Computed values

Compound & Symmetry & expt. & Functional & Result \\
\hline
SbSeBr & No. 62 & - & HSE06 & calculated Eg (direct) 2.14 eV \\
27R-SiC & R3m & SiC (cubic, F-43m): smallest direct gap 6.0 eV (300 K) & HSE06 & calculated Eg (direct) 4.20 eV \\
KY2CuSe4 & No. 63 & - & HSE06 & calculated Eg (direct) 1.92 eV; calculated band gap in the presence of spin-orbit coupling 1.66 eV \\
AgIr(SO4)2 & No. 12 & - & HSE06 & calculated Eg (direct) 3.68 eV \\
2H-CuAlO2 & No. 194 & - & r2SCAN+U & calculated Eg (direct) 3.44 eV \\
P4S9 & No. 14 & - & HSE06 & calculated Eg (direct) 3.52 eV \\
LiBO2 & P21/c & optical gap 7.56 eV (vacuum-UV transmission cutoff) & HSE06 & calculated Eg (direct) 7.46 eV \\
NH3 & No. 198 & - & HSE06 & calculated Eg (direct) 6.25 eV \\
NaCdAs & No. 62 & - & r2SCAN+rVV10 & calculated Eg (direct) 0.12 eV \\
Cd4ZnTe5 & No. 82 & Cd0.8Zn0.2Te (alloy, F-43m): optical gap 1.57 eV (300 K, transmission cut-on energy, optical transmission); Cd4ZnTe5 (alloy, F-43m): band gap 1.57 eV (300 K, optical transmission cut-on) & HSE06 & calculated Eg (direct) 1.69 eV; calculated band gap in the presence of spin-orbit coupling 1.39 eV \\
Li2Sr3Sc2O5S2 & No. 139 & - & HSE06 & calculated Eg (direct) 4.73 eV \\
Zn2Sb2O7 & No. 227 & - & HSE06 & calculated Eg (direct) 3.36 eV; mass per unit volume 6.35 g/cc; E_compound − E_competing phases 132 meV/atom \\
SeI3 & No. 12 & - & HSE06 & calculated Eg (direct) 2.11 eV \\
Na3InF6 & P21/c & - & HSE06 & calculated Eg (direct) 7.57 eV \\
Na3OBr & No. 221 & - & HSE06 & calculated Eg (direct) 3.38 eV \\
NaV3O7 & No. 5 & - & HSE06 & calculated Eg (direct) 2.26 eV \\